DFT results

r2SCAN+DMFT at 600 K with a fixed double counting, paramagnetic, with an assumed rate for phonons gives Al3Ru6Fe2Li in No. 71 (double counting: fixed, bands: r2scan, kelvin: 600) (remark: with mostly assumed scattering) a DMFT resistivity at 600 K of 57 micro-ohm cm and a DMFT Seebeck coefficient at 600 K of 28 uV/K.

DFT (r2SCAN) gives InAu2Sb (010) in No. 6 (remark: perhaps lowered by a distortion) a surface energy σ of 0.55 J/m^2.

DFT (r2SCAN) gives TiPtO4 in No. 62 a net spin moment of 0.00 Bohr magnetons per atom.

r2SCAN, static, by perturbation theory predicts that Zn2GeSe4 in No. 121 has a max. static d_eff (all polarizations parallel) of 47.90 pm/V and a powder average of the second-order non-linear coefficient d at zero frequency of 35.06 pm/V.

DFT (r2SCAN) predicts that Ti2KCs5O7 in No. 7 has a net spin moment of 0.00 Bohr magnetons per atom.

DFT (r2SCAN) gives SnIn in No. 109 an intermediate-to-maximum principal plasma frequency ratio of 1, a solar absorptance of a flat surface of 14 %, a visible light transmittance of a film 10 nm thick of 11 %, a plasmonic quality factor −ε1/ε2 at 633 nm of 1.57, a power reflection coefficient at 633 nm of 85 % and a polarization-dependent reflectance difference (633 nm) of 0 points.

r2SCAN+U gives Fe3RuO6 in R3 (remark: the magnetic order is undecided) a net spin moment of 0.60 Bohr magnetons per atom.

r2SCAN+rVV10 predicts that PbCa3Se4 in No. 139 has a mass density of 5.00 g/cm³, an E_compound − E_competing phases of 12 meV per atom and a cohesive energy of 4.48 eV per atom.

DFT (r2SCAN) predicts that Ta2Ti2O9 in No. 10 has an atomic volume of 12.7 Å³ per atom.

DFT (r2SCAN) gives triclinic WO3 in P-1 an atomic volume of 13.4 Å³ per atom. In the lab, WO3 (P-1) shows a volume of 13.19 Å³/atom (diffraction).

r2SCAN+U predicts that TiCu2Gd2Sm2O10 in No. 14 has an atomic volume of 12.3 Å³ per atom.

DFT (r2SCAN) predicts that K2HfSi3O9·H2O (010) in No. 19 has a surface energy σ of 0.86 J/m^2.

RPBE against the same mixture relaxed again predicts that In3S4 in No. 227 (compare: mixture) has a ΔE_RPBE vs. competing-phase mixture of 64 meV per atom.

DFT (r2SCAN) gives Nb2TiSe in No. 129 a shear modulus G of 37 GPa and a modulus of elasticity in tension of 92 GPa.

G0W0@r2SCAN predicts that HfSc3N4 in No. 194 has a G0W0 electron lifetime at 2 eV of 6.8 fs, a λ_IMFP of electrons at an energy of 2 eV (G0W0) of 2.6 nm, a λ_IMFP of electrons at an energy of 5 eV (G0W0) of 0.7 nm, a hot-hole lifetime at 2 eV (G0W0) of 14.4 fs and a G0W0 hole inelastic mean free path at 2 eV of 4.5 nm.

r2SCAN+U gives V3Ni2CuCa2O12 in No. 15 (remark: the magnetic order is undecided) a maximum local moment m_max of 1.69 Bohr magnetons, a magnetic polarization J of 0.00 T and an energy of the lowest non-ferromagnetic order relative to the ferromagnetic state of -1 meV per magnetic atom.